Computed values

* Al$_2$GaP$_3$ [Imm2, no. 44], on the lattice of GaAl2As3: DFT (PBEsol) (remark: without LO-TO splitting) highest Γ-point phonon frequency 376 cm⁻¹
* BiGaIn$_2$Se$_6$ [R3, no. 146]: SevenNet-0 (machine-learned potential) (remark: without LO-TO splitting) highest Γ-point phonon frequency 177 cm⁻¹
* GaN$_3$ScY [I4mm, no. 107]: DFT (PBE) (remark: without LO-TO splitting) highest Γ-point phonon frequency 581 cm⁻¹
* strontium nitride chloride [R$\bar{3}$m, no. 166], -4.5% biaxial strain in the (0001) plane, other dimensions held: PET-MAD-S 1.6 (machine-learned potential) (remark: without LO-TO splitting) highest Γ-point phonon frequency 435 cm⁻¹
* α-lithium aluminium oxide, +2.4% biaxial strain in the (0001) plane: DFT (PBE) (remark: without LO-TO splitting) highest Γ-point phonon frequency 675 cm⁻¹
* beta-gallium mononitride, +2.4% biaxial strain in the (110) plane, other dimensions held: DFT (PBEsol) (remark: without LO-TO splitting) highest Γ-point phonon frequency 506 cm⁻¹; vs expt.: unstrained GaN (F-43m): highest zone-centre phonon 552 cm⁻¹
* SbScSe$_2$Te, 2D sheet, +0.5% biaxial strain in its plane: DFT-LDA (remark: without LO-TO splitting) highest Γ-point phonon frequency 257 cm⁻¹
* ordered Ta$_{0.5}$Nb$_{0.5}$N [P$\bar{6}$m2, no. 187]: PET-OMat-S (machine-learned potential) (remark: without LO-TO splitting) highest Γ-point phonon frequency 623 cm⁻¹
* cubic BaSnO3 [Pm-3m]: DFT (PBE) (remark: without LO-TO splitting) highest Γ-point phonon frequency 552 cm⁻¹; vs expt.: highest zone-centre phonon 723 cm⁻¹ (cubic perovskite, single crystal, LO3 mode, flux-grown, far-IR spectroscopy)
* Zn2SeTe [R3m], +2% uniaxial strain along [0001], other dimensions held: RPBE (remark: without LO-TO splitting) highest Γ-point phonon frequency 188 cm⁻¹
* ClKO$_3$ phase II [R3m, no. 160]: DFT (PBEsol) (remark: without LO-TO splitting) highest Γ-point phonon frequency 898 cm⁻¹; vs expt.: ClKO3 (P21/m): highest zone-centre phonon 982 cm⁻¹ (Raman)
* ordered Zn$_{0.5}$Cd$_{0.5}$O [P4/mmm, no. 123]: DFT-LDA (remark: without LO-TO splitting) highest Γ-point phonon frequency 513 cm⁻¹